Computed values

Crystal	Space group	expt.	Method	Result
CoSc2TiO6	R3	-	r2SCAN+U	highest spin moment in any atom-centred sphere 2.57 μB
Co₃Sn₂Y	P6/mmm, no. 191	-	r²SCAN	highest spin moment in any atom-centred sphere 1.42 μB
AlCo₂ScZr	Imm2, no. 44	-	r²SCAN	highest spin moment in any atom-centred sphere 0.83 μB
AsNi₈V₂	C2/m, no. 12	-	r²SCAN	highest spin moment in any atom-centred sphere 0.51 μB
CoIr₉Mn₂	P4/mmm, no. 123	-	r²SCAN	highest spin moment in any atom-centred sphere 3.41 μB
GeSc₂SiTi₂	P4mm, no. 99	-	r²SCAN	highest spin moment in any atom-centred sphere 0.67 μB
NiO₆Pd₃	Cmmm, no. 65	-	r2SCAN+U	highest spin moment in any atom-centred sphere 1.72 μB
Co₃O₈Te	P2/c, no. 13	-	r2SCAN+U+rVV10	highest spin moment in any atom-centred sphere 0.86 μB; energy change from the most favourable altermagnetic order to the most favourable competing order -3.5 meV per magnetic atom
F₆LiNiPd	P4₂nm, no. 102	-	r2SCAN+U	highest spin moment in any atom-centred sphere 1.72 μB; energy change from the most favourable altermagnetic order to the most favourable competing order -2.6 meV per magnetic atom
Sc₅Zn₃Zr	P6₃/mcm, no. 193	-	r²SCAN	highest spin moment in any atom-centred sphere 0.65 μB; energy change from the most favourable altermagnetic order to the most favourable competing order -8.6 meV per magnetic atom
MnO₆TeZn	P-31c, no. 163	-	r2SCAN+U	highest spin moment in any atom-centred sphere 2.59 μB
Bi₂Cs₂PuS₆	C2/m, no. 12	-	r2SCAN+rVV10	highest spin moment in any atom-centred sphere 4.04 μB
Al₃Cr	I4/mmm, no. 139	-	r²SCAN	highest spin moment in any atom-centred sphere 2.74 μB
NbTi₉Zn₂	P4/mmm, no. 123	-	r²SCAN	highest spin moment in any atom-centred sphere 0.83 μB; energy change from the most favourable altermagnetic order to the most favourable competing order -8.9 meV per magnetic atom
SrGdCuSe3	Pnma	-	r2SCAN+rVV10	highest spin moment in any atom-centred sphere 6.98 μB; energy change from the most favourable altermagnetic order to the most favourable competing order 0.0 meV per magnetic atom
Ni2CoSbO6	P1	-	r2SCAN+U	highest spin moment in any atom-centred sphere 2.95 μB
IrNaO₄Rb₃	C2/c, no. 15	-	r²SCAN	highest spin moment in any atom-centred sphere 1.16 μB; avg. spin splitting (VBM − 1 eV to VBM) 0.005 eV; avg. spin splitting (CBM to CBM + 1 eV) 0.008 eV; energy change from the most favourable altermagnetic order to the most favourable competing order 0.7 meV per magnetic atom
Mn₆NaO₂₄P₇	P2₁/m, no. 11	-	r2SCAN+U	highest spin moment in any atom-centred sphere 4.27 μB; energy change from the most favourable altermagnetic order to the most favourable competing order -1.0 meV per magnetic atom
Al₄GdNi	Cmcm, no. 63	-	r²SCAN	highest spin moment in any atom-centred sphere 7.13 μB
rock-salt BiPu	-	ordered moment 0.5 μB (for Pu)	r2SCAN+rVV10	highest spin moment in any atom-centred sphere 5.05 μB
Al₃C₃Cr₂Ta₄	C2/c, no. 15	-	r²SCAN	highest spin moment in any atom-centred sphere 1.93 μB; energy change from the most favourable altermagnetic order to the most favourable competing order -105 meV per magnetic atom
NiSe₅	Cmmm, no. 65	-	r2SCAN+rVV10	highest spin moment in any atom-centred sphere 0.69 μB
BaCaMnTe3	Cmcm	-	r2SCAN+rVV10	highest spin moment in any atom-centred sphere 4.28 μB
Cr₂O₇Y₂	C2/m, no. 12	-	r2SCAN+U	highest spin moment in any atom-centred sphere 1.50 μB